Simulation summary

PET-OMat-S (machine-learned potential) gives BiIn (F-43m) a mean atomic volume of 40.4 A^3/atom. Experimentally, BiIn (P4/nmm) has a volume of 29.88 Å³/atom (diffraction). PET-MAD-S 1.6 (machine-learned potential) gives cubic Br6K2Pt (Fm-3m) a mean atomic volume of 31.1 A^3/atom. Experimentally, Br6K2Pt (Fm-3m) has a volume of 30.80 Å³/atom (diffraction). DFT (r2SCAN) gives O5TaV (P21/m) a mean atomic volume of 12.9 A^3/atom. Experiment gives O5TaV (Pnma) a volume of 16.19 Å³/atom (diffraction). SevenNet-l3i5 (machine-learned potential) gives B2 AlFe a mean atomic volume of 11.8 A^3/atom. Experimentally, AlFe (Pm-3m) has a volume of 12.32 Å³/atom (diffraction). PET-OMat-S (machine-learned potential) predicts that Co4Cu5Pt3 (Pmm2) has a mean atomic volume of 12.7 A^3/atom. DFT-PBEsol gives AlInO3 (R3c) a mean atomic volume of 10.2 A^3/atom. DFT (r2SCAN) gives CdO2Zn (P4/mmm) a mean atomic volume of 11.6 A^3/atom. SevenNet-0+D3(BJ) (machine-learned potential) predicts that SnGeO4 (Pmmm) has a mean atomic volume of 11.1 A^3/atom. DFT (r2SCAN) predicts that O4SiSn (P321) has a mean atomic volume of 19.4 A^3/atom. DFT-PBEsol gives Ta2CrWN4 (Pm) a mean atomic volume of 10.0 A^3/atom. DFT (LDA) gives ilmenite-type MgO3Sn (R-3) a mean atomic volume of 11.0 A^3/atom. SevenNet-l3i5 (machine-learned potential) predicts that LaNi2Pt3 (Cmmm) has a mean atomic volume of 17.3 A^3/atom. PET-OMAD-S (machine-learned potential) gives AlAs2In (Cm) a mean atomic volume of 25.4 A^3/atom. DFT-PBEsol predicts that hcp Cd has a mean atomic volume of 21.0 A^3/atom. In the lab, it shows a volume of 21.59 Å³/atom (diffraction). DFT-PBE gives O3SnSr (Imma) a mean atomic volume of 14.1 A^3/atom. When O3SnSr (Pnma) is measured, the volume is 13.13 Å³/atom (diffraction). MACE-MPA-0 (machine-learned potential) predicts that Ge4ScTa (F222) has a mean atomic volume of 16.9 A^3/atom. DFT (LDA) predicts that LaNiSi (I41md) has a mean atomic volume of 19.2 A^3/atom. DFT (LDA) gives AlGaInN3 (P21) a mean atomic volume of 11.9 A^3/atom. PBE+D3 predicts that 3C-GaP has a mean atomic volume of 20.6 A^3/atom. In experiments on it, the volume is 20.24 Å³/atom (diffraction). DFT (r2SCAN) predicts that FK (Fm-3m) has a mean atomic volume of 18.8 A^3/atom. As measured, FK (Fm-3m) has a volume of 19.11 Å³/atom (diffraction). DFT-PBEsol gives V2Fe2BiAs (P-4m2) a mean atomic volume of 15.1 A^3/atom. DFT-PBEsol predicts that monoclinic O2Zr has a mean atomic volume of 11.6 A^3/atom. Experiment gives it a volume of 11.73 Å³/atom (298 K, diffraction). EAM (force field) predicts that CoMg2 (P6222) (remark: doubtful: it relaxed to a cell whose proportions differ from the given one's by over 8%) has a mean atomic volume of 19.1 A^3/atom. SevenNet-l3i5 (machine-learned potential) predicts that MgO2Zn (R3m) has a mean atomic volume of 12.3 A^3/atom. DFT (LDA) gives YGaSe3 (P3m1) a mean atomic volume of 25.1 A^3/atom. PBE+D3(BJ) gives Hf3S4Se4Zr (P3m1) a mean atomic volume of 23.0 A^3/atom. GFN1-xTB (tight binding) gives Ge2SiSn (P3m1) a mean atomic volume of 25.3 A^3/atom. MACE-MPA-0 (machine-learned potential) predicts that Fe2O3 (R-3c) has a mean atomic volume of 10.9 A^3/atom. In experiments on it, the volume is 10.04 Å³/atom (diffraction). SevenNet-0 (machine-learned potential) predicts that CuF4Na2 (P21/c) has a mean atomic volume of 12.8 A^3/atom. In experiments on it, the volume is 12.26 Å³/atom (diffraction). PBE+D3(BJ) gives Bi3SbSeTe5 (P1) a mean atomic volume of 32.5 A^3/atom. MACE-MPA-0 (machine-learned potential) gives spinel MgO4Rh2 a mean atomic volume of 11.6 A^3/atom. As measured, it has a volume of 11.08 Å³/atom (diffraction). PET-OMat-S (machine-learned potential) predicts that C2InSc6Sn (Fm-3m) has a mean atomic volume of 18.8 A^3/atom.